crystal & symmetry & theory & remark & result & observed \\
\hline
Mn$_{2}$TaSi & Fm-3m & GGA-PBE & - & highest magnetic moment on any atom 0.56 Bohr magnetons; magnetisation μ$_{0M}$ 0.22 T; Fermi-level spin polarization magnitude 85 %; energetic preference for ferromagnetism over the lowest-lying alternative ordering 13 meV per magnetic atom & - \\
HgCoF8 & C2/m & r2SCAN+U & - & highest magnetic moment on any atom 2.27 Bohr magnetons; magnetisation μ$_{0M}$ 0.25 T; Fermi-level spin polarization magnitude 87 %; energetic preference for ferromagnetism over the lowest-lying alternative ordering 2 meV per magnetic atom & - \\
AgFeI$_{4}$ & I-42m & r2SCAN+rVV10 & - & highest magnetic moment on any atom 3.69 Bohr magnetons; magnetisation μ$_{0M}$ 0.00 T; energetic preference for ferromagnetism over the lowest-lying alternative ordering -25.6 meV per magnetic atom & - \\
Ba2YbCu3O7 & Pmmm & r²SCAN & the magnetic order is undecided & highest magnetic moment on any atom 0.87 Bohr magnetons; magnetisation μ$_{0M}$ 0.06 T; Fermi-level spin polarization magnitude 4 %; energetic preference for ferromagnetism over the lowest-lying alternative ordering -51 meV per magnetic atom & - \\
NiCr$_{2}$O$_{4}$ & C2/m & r²SCAN & - & highest magnetic moment on any atom 2.39 Bohr magnetons; magnetisation μ$_{0M}$ 0.16 T & NiCr2O4 (Fddd): ordered moment 1.83 μB (for Ni, 2 K, neutron powder diffraction); NiCr2O4 (spinel): saturation moment per atom 0.0471 μB (4.2 K, at 10 kOe) \\
CoTi3S6 & P-31c & r²SCAN & the magnetic order is undecided & highest magnetic moment on any atom 1.77 Bohr magnetons; magnetisation μ$_{0M}$ 0.00 T; Fermi-level spin polarization magnitude 0.0 %; energetic preference for ferromagnetism over the lowest-lying alternative ordering -2 meV per magnetic atom & CoTi3S6 (phase not stated): saturation moment per atom 0.05 μB (saturation moment, per intercalated metal atom) \\
cubic Laves phase EuRh$_{2}$ & - & r²SCAN & - & highest magnetic moment on any atom 6.72 Bohr magnetons; magnetisation μ$_{0M}$ 1.35 T; Fermi-level spin polarization magnitude 73 %; energetic preference for ferromagnetism over the lowest-lying alternative ordering 85 meV per magnetic atom & - \\
Cs$_{3}$Co$_{4}$Se$_{4}$Cl$_{2}$ & I4/mmm & r2SCAN+rVV10 & the magnetic order is undecided & highest magnetic moment on any atom 2.16 Bohr magnetons; magnetisation μ$_{0M}$ 0.00 T; Fermi-level spin polarization magnitude 0.0 %; energetic preference for ferromagnetism over the lowest-lying alternative ordering -4 meV per magnetic atom & - \\
NaFeGe & P4/nmm & r²SCAN & - & highest magnetic moment on any atom 2.84 Bohr magnetons; magnetisation μ$_{0M}$ 0.00 T; Fermi-level spin polarization magnitude 0.0 %; energetic preference for ferromagnetism over the lowest-lying alternative ordering -166 meV per magnetic atom & - \\
MnCrTe2 & P-3m1 & r2SCAN+rVV10 & - & highest magnetic moment on any atom 4.32 Bohr magnetons; magnetisation μ$_{0M}$ 0.00 T; Fermi-level spin polarization magnitude 0.0 %; energetic preference for ferromagnetism over the lowest-lying alternative ordering -29 meV per magnetic atom & - \\
FeTlAs & P4/mmm & r²SCAN & - & highest magnetic moment on any atom 2.89 Bohr magnetons; magnetisation μ$_{0M}$ 0.00 T; Fermi-level spin polarization magnitude 0.0 %; energetic preference for ferromagnetism over the lowest-lying alternative ordering -182 meV per magnetic atom & - \\
La2Mn2O3Se2 & I4/mmm & r2SCAN+rVV10 & - & highest magnetic moment on any atom 3.90 Bohr magnetons; magnetisation μ$_{0M}$ 0.00 T; energetic preference for ferromagnetism over the lowest-lying alternative ordering -179 meV per magnetic atom & ordered moment 4.5 μB (tetragonal layered, for Mn, neutron powder diffraction) \\
Cs$_{2}$FeF$_{6}$ & I4/mmm & r2SCAN+U & the magnetic order is undecided & highest magnetic moment on any atom 3.29 Bohr magnetons; magnetisation μ$_{0M}$ 0.26 T; energetic preference for ferromagnetism over the lowest-lying alternative ordering 0.0 meV per magnetic atom & - \\
Cu$_{2}$FeVO$_{4}$ & P2/m & r2SCAN+U & - & highest magnetic moment on any atom 3.96 Bohr magnetons; magnetisation μ$_{0M}$ 0.39 T; energetic preference for ferromagnetism over the lowest-lying alternative ordering -31 meV per magnetic atom & - \\
Cs4Fe3I5O24 & P2/m & r2SCAN+U & the magnetic order is undecided & highest magnetic moment on any atom 3.97 Bohr magnetons; magnetisation μ$_{0M}$ 0.10 T; Fermi-level spin polarization magnitude 16 %; energetic preference for ferromagnetism over the lowest-lying alternative ordering -52 meV per magnetic atom & - \\
NiO(OH) & C2/c & r2SCAN+U & - & highest magnetic moment on any atom 1.67 Bohr magnetons; magnetisation μ$_{0M}$ 0.34 T & - \\
Mn$_{3}$Ga & Pm-3m & r²SCAN & - & highest magnetic moment on any atom 3.63 Bohr magnetons; magnetisation μ$_{0M}$ 0.00 T; Fermi-level spin polarization magnitude 0.0 %; energetic preference for ferromagnetism over the lowest-lying alternative ordering -68.8 meV per magnetic atom & Mn3Ga (D0_22, I4/mmm): ordered moment 3.29 μB (for Mn, 2b site, total magnitude, tilted 21 deg from c-axis, neutron diffraction), saturation magnetisation 0.23 T (298 K) \\
Ce2GdTh6 & I4mm & r²SCAN & - & highest magnetic moment on any atom 7.62 Bohr magnetons; magnetisation μ$_{0M}$ 0.34 T; Fermi-level spin polarization magnitude 7 % & - \\
Mn$_{2}$Ga$_{3}$ & P4/m & r²SCAN & - & highest magnetic moment on any atom 3.42 Bohr magnetons; magnetisation μ$_{0M}$ 0.00 T; Fermi-level spin polarization magnitude 0.0 %; energetic preference for ferromagnetism over the lowest-lying alternative ordering -84 meV per magnetic atom & - \\
Mn$_{5}$Ge$_{3}$ & P6$_{3}$/mcm & r²SCAN & - & highest magnetic moment on any atom 3.45 Bohr magnetons; magnetisation μ$_{0M}$ 1.60 T; Fermi-level spin polarization magnitude 8 %; energetic preference for ferromagnetism over the lowest-lying alternative ordering 14 meV per magnetic atom & ordered moment 2.82 μB (hexagonal D8_8 (Mn5Si3 type), single crystal, for Mn, 2 K, isothermal dc magnetization), saturation magnetisation 1.343 T (bulk material) \\
Tl$_{2}$MnPdF$_{6}$ & P4/mmm & HSE & - & highest magnetic moment on any atom 4.22 Bohr magnetons; magnetisation μ$_{0M}$ 0.00 T; energetic preference for ferromagnetism over the lowest-lying alternative ordering -44 meV per magnetic atom & - \\
RbCr$_{2}$O$_{4}$ & P2$_{1}$/m & r2SCAN+U & the magnetic order is undecided & highest magnetic moment on any atom 2.16 Bohr magnetons; magnetisation μ$_{0M}$ 0.60 T; Fermi-level spin polarization magnitude 100 %; energetic preference for ferromagnetism over the lowest-lying alternative ordering 0.0 meV per magnetic atom & - \\
CoSbOF$_{5}$ & P2/c & r2SCAN+U & - & highest magnetic moment on any atom 2.57 Bohr magnetons; magnetisation μ$_{0M}$ 0.00 T; energetic preference for ferromagnetism over the lowest-lying alternative ordering -8 meV per magnetic atom & - \\
NiTiO3 & Imm2 & r2SCAN+U & - & highest magnetic moment on any atom 1.66 Bohr magnetons; magnetisation μ$_{0M}$ 0.00 T; energetic preference for ferromagnetism over the lowest-lying alternative ordering -16.8 meV per magnetic atom & NiTiO3 (R-3): ordered moment 2.25 μB (for Ni), saturation moment per atom 0.446 μB (in a saturating field, 1.5 K, pulsed-field magnetisation) \\